Ba2HfSTe2Se in Immm / B3PW91 / calculated smallest direct gap: 1.225 eV
orthorhombic barium titanium oxide, +3% shear deformation between [010] and [100] / DD-RSH-CAM / calculated smallest direct gap: 5.471 eV [lab value: unstrained BaTiO3 (P4mm): smallest direct gap 3.05 eV (298 K, optical absorption)]
As<sub>2</sub>FePdTi<sub>2</sub> in I-42d, at p = 2.5 GPa / HSE06 hybrid DFT / calculated smallest direct gap: 1.542 eV
BiGa<sub>2</sub>Ir<sub>4</sub>Nb<sub>4</sub>Sb in I-4, +2.25% shear deformation between [110] and [001] / HSE06 hybrid DFT / calculated smallest direct gap: 1.031 eV / hole mass (harmonic mean over directions): 0.463 m_e / energy relative to the unstrained cell: 2.637 meV/atom / shear stress: 1.974 GPa
ZrSn3Se8 in P-3m1, +3.38% shear strain between [11-20] and [0001] / HSE06+D3 / calculated smallest direct gap: 0.991 eV / energy relative to the unstrained cell: 0.596 meV/atom / shear stress: 0.210 GPa
Na2LaReN4 in I-4 / DFT (PBEsol) / calculated smallest direct gap: 2.012 eV
O<sub>6</sub>SSb<sub>2</sub> in Ccce, in the Sb<sub>2</sub>SeO<sub>6</sub> lattice / Hartree-Fock / calculated smallest direct gap: 9.917 eV
HfNO<sub>2</sub>Sc in I2<sub>1</sub>2<sub>1</sub>2<sub>1</sub>, ε<sub>biax</sub> = +2% in the (001) plane, all other strains zero / mBEEF / calculated smallest direct gap: 3.007 eV
Ag<sub>2</sub>Cl<sub>6</sub>Te in R-3, (11-20) in-plane biaxial strain of -0.5% / HSE06+D3(BJ) / calculated smallest direct gap: 3.581 eV
CdSSe<sub>4</sub>Zn<sub>4</sub> in I-4m2 / HSE06 hybrid DFT / calculated smallest direct gap: 2.313 eV
mercury(II) molybdate (HgMoO<sub>4</sub>) in C2/c / HSE06 hybrid DFT / calculated smallest direct gap: 3.769 eV
Mg<sub>3</sub>Se<sub>3</sub>TeZn in Pm / evGW@r²SCAN / calculated smallest direct gap: 3.817 eV
α-AgGaO2 in R-3m, +0.8% uniaxial strain along [0001] / HSE06 hybrid DFT / calculated smallest direct gap: 3.338 eV / energy relative to the unstrained cell: 0.924 meV/atom / uniaxial stress, positive in tension: 3.193 GPa [lab value: unstrained AgGaO2 (β, cristobalite structure, Pna21): band gap 2.18 eV]
MoNb<sub>2</sub>O<sub>8</sub> in Cmm2, at p = 7.5 GPa / GW (G0W0@r²SCAN) / calculated smallest direct gap: 2.921 eV
α-germanium monosulfide / MS2 / calculated smallest direct gap: 1.280 eV [lab value: smallest direct gap 1.59 eV (single crystal, 295 K, photoreflectance)]
Li<sub>2</sub>Nb<sub>6</sub>O<sub>30</sub>Ti<sub>7</sub> in P3, [1-100] axis strained uniaxially by -1.5% / r2SCAN meta-GGA (remark: doubtful: the cell isn't fully relaxed) / calculated smallest direct gap: 2.896 eV
AuCuRb<sub>2</sub>Te<sub>2</sub> in C2/m / DFT (PBEsol) / calculated smallest direct gap: 1.351 eV
NaCaIrH6 in P4/nmm, +1.6% biaxial strain in the (001) plane, other dimensions held / HSE06 hybrid DFT / calculated smallest direct gap: 4.782 eV / energy relative to the unstrained cell: 1.666 meV/atom / mean in-plane stress, positive in tension: 1.544 GPa
Ga<sub>3</sub>In<sub>2</sub>P<sub>5</sub> in Imm2 / r²SCAN+D4 / calculated smallest direct gap: 1.610 eV [lab value: Ga0.6In0.4P (alloy, F-43m): optical gap 1.85 eV (approximate, 3.5-4 nm film made by ion implantation on GaP(111), optical absorption)]
BaO<sub>6</sub>Pb<sub>4</sub>Sr in Amm2, in the BaSrSn<sub>4</sub>O<sub>6</sub> lattice / DFT (PBEsol) / calculated smallest direct gap: 1.091 eV
YScAl2N4 in I-4m2 / r²SCANh / calculated smallest direct gap: 2.116 eV / median energy of the optical transitions: 7.681 eV
Au<sub>2</sub>I<sub>4</sub>KTl in I222, ε<sub>biax</sub> = -3.6% in the (010) plane, all other strains zero / WC / calculated smallest direct gap: 2.507 eV
Y5AgSe8 in I-4, +1.12% shear strain between [001] and [100] / HSE06 hybrid DFT / calculated smallest direct gap: 2.602 eV / median energy of the optical transitions: 5.268 eV
titanite-type CaGe<sub>2</sub>O<sub>5</sub> in C2/c, +5.4% shear deformation between [100] and [010] / GLLB-SC / calculated smallest direct gap: 5.193 eV
BePb<sub>2</sub>STe<sub>2</sub> in I4/mmm, at p = 4.5 GPa / r2SCAN meta-GGA / calculated smallest direct gap: 1.393 eV
As<sub>4</sub>Ga<sub>6</sub>InP<sub>3</sub> in R3m / DFT (PBEsol) / calculated smallest direct gap: 0.591 eV
wurtz-stannite CdCu<sub>2</sub>S<sub>4</sub>Si, (010) in-plane biaxial strain of -0.75% / PBEsol0 / calculated smallest direct gap: 3.031 eV [lab value: unstrained CdCu2S4Si (orthorhombic, Pmn21): band gap 2.45 eV]
BBe<sub>2</sub>Br<sub>2</sub>KO<sub>3</sub> in R32 / HSE06@PBE / calculated smallest direct gap: 6.057 eV
O<sub>9</sub>Pb<sub>3</sub>Ti<sub>2</sub>Zr in P4/mmm / HSE06 hybrid DFT / calculated smallest direct gap: 2.765 eV
F<sub>6</sub>PtSr in Fm-3m, (001) in-plane biaxial strain of +1.5% / DSH / calculated smallest direct gap: 9.266 eV
F<sub>3</sub>PTe in Pmn2<sub>1</sub>, at p = 8 GPa / r²SCAN+D4 / calculated smallest direct gap: 2.452 eV
rock-salt rubidium fluoride in Fm-3m, [110] axis strained uniaxially by +2% / WC / calculated smallest direct gap: 5.761 eV [lab value: unstrained RbF (NaCl structure, Fm-3m): band gap 10.35 eV]